Compound, Space group, Case, measured, Theory, Remark, Result
In3AlO6, R3, +0.8% biaxial strain in the (0001) plane, -, PBEsol, doubtful, hole effective mass m_h* harmonically averaged over directions 2.497 m0
Li2IrZn, "F-43m, cubic", -, -, PBEsol, -, volume 13.1 Å³ per atom
fluorite-type Al2Cu, -, (111) plane strained biaxially by +1%, unstrained Al2Cu (I4/mcm): volume = 14.96 Å³/atom (diffraction), PBEsol, -, volume 15.9 Å³ per atom
vacancy-ordered double perovskite cesium tin(IV) iodide, -, uniaxial strain ε = -2% along [111], -, PBE+D3(BJ), -, theoretical electronic band gap 0.22 eV
ordered Na0.25K0.75H, "Pmmm, orthorhombic", -, -, r²SCAN, -, electron band mass 0.51 m0
Cs2NaAlCl6, Fm-3m, -, -, PBEsol, -, electron band mass 0.43 m0
BiSb, R3m, +3% uniaxial strain along [0001], -, LDA, -, strain energy 2.971 meV per atom; axial stress under uniaxial loading (tensile positive) 1.069 GPa
SrHfO3 (strontium hafnate), "P4/mbm, tetragonal", uniaxial strain ε = -0.75% along [110], "unstrained SrHfO3 (orthorhombic perovskite, Pnma): density = 7.6 g/cm³", r²SCAN, -, cell parameter a 5.720 Å; length of lattice vector c 4.144 Å; ρ 7.695 g/cc; average distance from each atom to its closest neighbor 2.176 Å; minimum first-shell distance around Sr 2.627 Å; longest Sr bond length in the first coordination shell 2.860 Å